Simulation summary

| formula | space group | case | functional | remark | result | lab value |
|---|---|---|---|---|---|---|
| SnPt3Ge2 | P6/mmm | - | PBEsol | - | mean atomic volume 18.6 Å³/atom | - |
| MgPbTi2O6 | Pmm2, no. 25 | - | PBEsol | - | calculated Eg 2.61 eV | - |
| Nb3Au2 | I4/mmm | - | r2SCAN | - | unit cell dimension a 3.402 angstrom; unit cell dimension c 15.29 angstrom; crystal density 12.63 g/cc; mean nearest-neighbour distance 2.845 angstrom | a = 3.38, c = 15.18 Å (diffraction) |
| ordered In0.8Ga0.2P0.4Sb0.6 | R3m, no. 160 | (0001) biaxial strain, ε = +2% | PBEsol | - | mean atomic volume 30.4 Å³/atom | - |
| ordered Mg0.75Zn0.25O | P3m1, no. 156 | +2% strain along [0001], no Poisson relaxation | PBEsol | - | strain energy 2.563 meV/atom; axial stress under uniaxial loading (tensile positive) 4.009 GPa | - |
| AlTe | I4/mcm | - | MS0 | - | mean atomic volume 27.2 Å³/atom | - |
| MoPdGeSi | Pmn2_1, no. 31 | - | PET-OMat-S (machine-learned potential) | doubtful: it relaxed to a cell whose proportions differ from the given one's by over 8% | E_f -0.22 eV atom⁻¹ | - |
| BeAg2TiS4 | I-42m, no. 121 | - | PBEsol | - | softest optical mode frequency at q = 0 (negative if unstable) 46.65 cm^-1 | - |
| NdIrSi3 | I4mm, no. 107 | at the lattice parameters of NdCoSi3 | PBEsol | - | mean nearest-neighbour distance 2.430 angstrom; mean Ir-site bond distance (CN = 5) 2.301 angstrom | - |
| CsSrP | P4/nmm | - | LDA | - | E_f -0.91 eV atom⁻¹ | - |
| Au2ZnSnSe3S | Cm | - | r2SCAN | - | mean atomic volume 25.1 Å³/atom | - |
| Cu2MnSiS3Te | Cm, no. 8 | - | r2SCAN | not the ground state | CBM effective mass 1.38 m0 | - |
| NiCu2Si | I4/mmm, no. 139 | - | r2SCAN | - | calculated Eg 0.00 eV | - |
| YNbAl4 | F-43m | - | PBEsol | without LO-TO splitting | top zone-centre optical mode 475 cm^-1 | - |
| ordered Cs0.5Rb0.5AlS2 | C2, no. 5 | -2% [010] uniaxial strain | r2SCAN | without LO-TO splitting | top zone-centre optical mode 528 cm^-1 | - |
| Al4PtNi | P2/m, no. 10 | - | LAK | - | mean density of states in a window of roughly ±0.4 eV centred on EF 0.311 states/eV per atom | - |